tetragonal AuAl3In2Se8 [P-4] was studied in HLE16, where its hole eff. mass (directional harmonic avg.) equals 1.309 m0 and its median ħω of optical transitions equals 5.753 eV. trigonal KNiO6I [P312] (+2.4% uniaxial strain along [0001]) was studied in SCAN, where its optical absorption threshold at 10 per micron equals 2.123 eV, its R at 589 nm equals 26.86 %, its index of refraction at 589 nm equals 3.089, its k (589 nm) equals 0.417, its index of refraction at 193 nm equals 1.333 and its k (193 nm) equals 0.568. MgZrF6 [P4/mmm] (+0.8% biaxial strain in the (001) plane) was studied in LDA, where its V/N equals 16.4 A^3/atom. Within r²SCAN, cubic BaSrTi2O6 [Fm-3m] is found to have a formation energy from the elements of -3.45 eV/atom. tetragonal Nb5Te2 [I4/mmm] (+1% biaxial strain in the (001) plane) was studied in MS0, where its computed energy gap equals 0.00 eV. Within r²SCAN, rhombohedral BiAlO3 [R3m] is found to have a hole eff. mass (directional harmonic avg.) of 1.389 m0 and a median ħω of optical transitions of 7.032 eV. Within sX-LDA, hexagonal RbKLiP [P63mc] is found to have a computed energy gap of 0.33 eV. In2AlSb3 [Cm] was studied in GGA-PBEsol (remark: doubtful: the gap is so narrow that the bands may be inverted), where its hole eff. mass (directional harmonic avg.) equals 0.052 m0. Within GGA-PBEsol, monoclinic AgMgPS2O2 [C2] (remark: without LO-TO splitting) is found to have an ω_max(Γ) of 1020 cm-1. CrB-type WB (+1.2% biaxial strain in the (001) plane) was studied in HSE03, where its density of states within about 0.2 eV of the Fermi energy equals 0.353 states/eV per atom, its average band velocity magnitude at EF equals 7.442 10⁵ m/s, its strain energy equals 6.197 meV per atom and its mean in-plane normal stress in the tension-positive convention equals 7.812 GPa. trigonal SrSnV2O8 [P-3m1] was studied in HSE (remark: doubtful: the cell's symmetry or starting geometry may have kept it from a lower structure), where its computed minimum direct energy gap equals 4.921 eV. monoclinic HfAl2F8 [C2/m] (-2% biaxial strain in the (010) plane) was studied in r²SCAN (remark: doubtful), where its effective mass of electrons equals 6.29 m0. Within GGA-PBEsol, RbAgBr3 [I4/m] is found to have a density of states within about 0.2 eV of the Fermi energy of 0.232 states/eV per atom. Within HSEsol, triclinic La4Ni3PtO10 [P-1] is found to have a maximum atom-resolved spin moment of 1.707 Bohr magnetons. Within HSE, MgBeHg4S6 [Cm] is found to have a formation energy from the elements of -0.57 eV/atom. Within r2SCAN+D3(BJ), triclinic H2InCl5 [P1] is found to have an effective mass of electrons of 0.80 m0. Within LDA, orthorhombic FeIr3Ni2 [Cmmm] (on the lattice of FeCo3Ni2) is found to have a density of states within about 0.2 eV of the Fermi energy of 1.044 states/eV per atom, a spin polarization P close to the Fermi level of -3.43 % and a maximum atom-resolved spin moment of 1.520 Bohr magnetons. Within rVV10, rhombohedral SnSHCl [R3m] is found to have a density of states within about 0.2 eV of the Fermi energy of 0.367 states/eV per atom and an average band velocity magnitude at EF of 2.446 10⁵ m/s. Within EDIP (force field), 21R-SiC [R3m] (at 6 GPa) is found to have a V/N of 10.1 A^3/atom. As measured, SiC (P3m1) at ambient pressure has a volume of 10.33 Å³/atom (diffraction). FeAg3F7 [Cmmm] was studied in PBEsol+DMFT, where its computed energy gap equals 0.00 eV. tetragonal MnFe8Pt3Pd4 [P4mm] (on the lattice of MnFe8Co3Pd4) was studied in HSE12s (remark: doubtful: it relaxed to a cell whose proportions differ from the given one's by over 8%), where its density of states within about 0.4 eV of the Fermi energy equals 0.519 states/eV per atom, its spin polarization P close to the Fermi level equals -53.05 % and its maximum atom-resolved spin moment equals 4.120 Bohr magnetons. Within SevenNet-l3i5 (machine-learned potential), hexagonal ZrPtSi [P-62m] is found to have a C44 of 69.99 GPa, a ν_VRH of 0.350, a polycrystalline longitudinal elastic wave velocity vl of 5.056 km s⁻¹, a transverse acoustic velocity vT in polycrystalline form of 2.429 km s⁻¹ and a Debye temperature from elastic wave velocities of 318.6 K. PtFe4Ni3 [C2] (+4.5% uniaxial strain along [100], other dimensions held) was studied in HSE, where its computed energy gap equals 0.00 eV. rhombohedral Ti3Te4 [R-3m] (on the lattice of Sn3Te4) was studied in HSE, where its computed energy gap equals 0.00 eV. Within vdW-DF-cx, RbBaCl3 [P4/mbm] (remark: doubtful: it includes the strain energy of another functional's geometry) is found to have a formation energy from the elements of -2.65 eV/atom. Ti2ScN [P63/mmc] was studied in r²SCAN, where its density of states within about 0.2 eV of the Fermi energy equals 1.026 states/eV per atom. tetragonal TiAu4 [I4/m] (+0.5% uniaxial strain along [100]) was studied in HISS, where its computed energy gap equals 0.00 eV. cubic Y2AuCu [Fm-3m] was studied in r²SCAN, where its formation energy from the elements equals -0.60 eV/atom. Within r2SCAN+rVV10, monoclinic ZnWS4 [C2/c] is found to have a crystal density of 4.820 g/cm³, an average nearest-neighbor distance of 2.279 Å, a cell length a of 7.392 Å, a unit cell dimension b of 16.35 Å, a c-axis lattice parameter of 5.621 Å and an interaxial angle β in the conventional cell of 130.0 °. Within LDA, tetragonal VAu5As [P4/mmm] (remark: not the ground state) is found to have a formation energy from the elements of 0.16 eV/atom. Within r2SCAN+D3(BJ), monoclinic C6H14O5 [C2] (at 6 GPa) (remark: doubtful) is found to have a cell length a of 10.29 Å and a volumetric strain of -16.83 %. When C6H14O5 (C2) is measured, a = 10.675, b = 7.35, c = 5.197 Å (on the paper's own axes). Within GAM, trigonal LaYCu2O4 [P-3m1] (remark: without LO-TO splitting) is found to have an ω_max(Γ) of 651 cm-1.